VHfZrNbO8 (I-4), at 1.5 GPa by r2SCAN → maximum local spin moment 1.489 μB
HgZnSSe (P3m1) by MACE-MPA-0 (machine-learned potential) → volume per atom 25.3 Å³ per atom
TaNbTiSi6 (P2) by LDA → mean density of states in a window of roughly ±0.2 eV centred on E_F 0.250 states/eV per atom
AuBiSeTe (P3m1), at 2 GPa by BLYP → mean density of states in a window of roughly ±0.2 eV centred on E_F 0.217 states/eV per atom, average electron speed at the Fermi level 3.173 10⁵ m/s
Ga2AlN3 (Cc), -3% biaxial strain in the (001) plane by PBE0@PBE → calculated energy gap 4.48 eV [experiment: Ga2AlN3 (alloy, P63mc): band gap = 4.09 eV (film, photoluminescence peak)]
WSTe (P3m1) by rVV10 (remark: without LO-TO splitting) → ω_max(Γ) 337 1/cm
Cu4In (P-6m2) by PBE+D4 → mean density of states in a window of roughly ±0.2 eV centred on E_F 0.280 states/eV per atom
VMoN2 (P-3m1) by revPBE → E_f -0.81 eV per atom
Zn2SiO4 (I4/mmm) by PBEsol (remark: doubtful) → direction-averaged hole mass m_h (harmonic mean) 1.843 m0
RbZrBr3 (P6_3/mmc), +4.5% shear strain between [1-100] and [11-20] by PBEsol → calculated energy gap 0.00 eV
ordered PtGe0.5Si0.5 (P4mm) by MS2 → mean density of states in a window of roughly ±0.2 eV centred on E_F 0.152 states/eV per atom, average electron speed at the Fermi level 7.992 10⁵ m/s
HfCrN2 (P4/mmm) by PET-OMat-S (machine-learned potential) (remark: without LO-TO splitting) → ω_max(Γ) 517 1/cm
EuBi2O4Br (P4/mmm) by PBE → a-axis length 3.949 angstrom, c lattice constant 9.409 angstrom, density 8.077 g/cm³, ⟨d_NN⟩ 2.443 angstrom, minimum first-shell coordination distance d_min of Bi 2.261 angstrom, maximum first-shell Bi–neighbour separation r_max 2.261 angstrom [experiment: a = 3.901, c = 9.179 Å (diffraction)]
ScMg2Se3F (P-6m2) by HSE06 → calculated energy gap 2.57 eV
rhombohedral LaGaO3 (R-3c), +1.5% uniaxial strain along [0001] by r2SCAN+D4 → electron effective mass 0.48 m0
W2MoN3 (P-6m2) by WC → mean density of states in a window of roughly ±0.2 eV centred on E_F 0.534 states/eV per atom